Calculated properties

Compound, Space group, lab value, Functional, Remark, Total magnetic moment per atom [μB/atom]
1T-CrTe2, P-3m1, saturation moment per atom 0.7 μB (magnetisation), r2SCAN+rVV10, the magnetic order is undecided, 0.85
Ge1 Hf1 O6 V1, "P2/c, No. 13", -, r2SCAN+U, -, 0.00
hafnium zirconium titanium phosphide HfZrTi2P2, "Pmc21, No. 26", -, r2SCAN, the magnetic order is undecided, 0.09
As1 Cu1 Ge1 S1, "R3m, No. 160", -, HSE06, -, 0.00
Hf2CuGa3 intermetallic, "Cm, No. 8", -, r2SCAN, -, 0.00
Ge1 La4 Se3, "I4/mmm, No. 139", -, r2SCAN, -, 0.00
garnet-type Na3Ga3Te2O12, -, -, r2SCAN, -, 0.00
lanthanum iridium oxide La3Ir3O11, "Pn-3, No. 201", -, r2SCAN, the magnetic order is undecided, 0.03
lithium neodymium oxide LiNdO2, "P21/c, No. 14", -, r2SCAN, 4f moments left out, 0.00
calcium zinc oxide Ca3ZnO, "Pm-3m, No. 221", -, r2SCAN, -, 0.00
sodium silver sulfide Na3AgS2, "R-3c, No. 167", -, HSE06, -, 0.00
CaAg2Al intermetallic, "Pnma, No. 62", -, r2SCAN, -, 0.00
tin telluride SnTe3, "P21/m, No. 11", -, r2SCAN+rVV10, -, 0.00
brannerite-type copper metavanadate, "C2/m, No. 12", -, r2SCAN, -, 0.00
As1 Cd2 P3 Sn2, "C2, No. 5", -, r2SCAN, -, 0.00
sodium cadmium oxide NaCd3O4, "Pm-3m, No. 221", -, r2SCAN, the magnetic order is undecided, 0.08